DFT results

crystal, symmetry, functional, result, experiment
Sr3Ca3Sc2Ir2O12, R32, HSE06, calculated min. direct gap 3.89 eV; calculated band gap with SOC 3.80 eV, -
Ti12GeW2O32, C2, r²SCAN with spin-orbit coupling, r2SCAN spin splitting at the valence band maximum 0.000 meV; r2SCAN k-linear spin-splitting coefficient at the VBM 0.00 eV Å; Rashba-like share of the spin pattern at the top of the valence band (r2SCAN meta-GGA) 0.00 %; CBM spin splitting (r2SCAN) 7 meV; CBM k-linear spin-splitting strength (r2SCAN+SOC) 0.21 eV Å, -
oxammite ((NH₄)₂C₂O₄·H₂O), -, r2SCAN, volume per atom 8.1 Å³/atom, volume = 8.30 Å³/atom (diffraction)
CsPaP2, R-3m, r²SCAN+rVV10, ρ 5.78 g/cm3; formation energy with respect to competing phases -7 meV per atom; cohesive energy E_c 4.68 eV per atom, -
C8 Cs1 P4 Se8 Ta16, P3m1, r2SCAN, volume per atom 18.3 Å³/atom, -
Ni3 Sc1, P6₃/mmc, r2SCAN, calculated bandgap energy 0.00 eV, -
Li2 O3 Zr4, R-3m, "r²SCAN, with faces that a learned potential relaxed and DFT didn't", 5 nm particle formation energy from slabs optimized with a machine learning potential rather than DFT -1.775 eV per atom, -
Ba1 Cu1 In1 S3, Cmcm, r2SCAN, volume per atom 22.2 Å³/atom, -
Ca3 O7 Sn2, Cmc2₁, r²SCAN+rVV10, volume per atom 12.9 Å³/atom, -
Co3 Cu1 Ga4, P4/mmm, HSE06, calculated bandgap energy 0.00 eV, -
B5 Hf3 Rh1, Cmcm, r2SCAN, heat of formation -0.98 eV per atom, -
Ge1 Sc2 Se1(001) slab, P4/nmm, the study of adsorption in HSE06 (starting from r²SCAN's structures), HSE06 adsorption energy of O 0.98 eV, -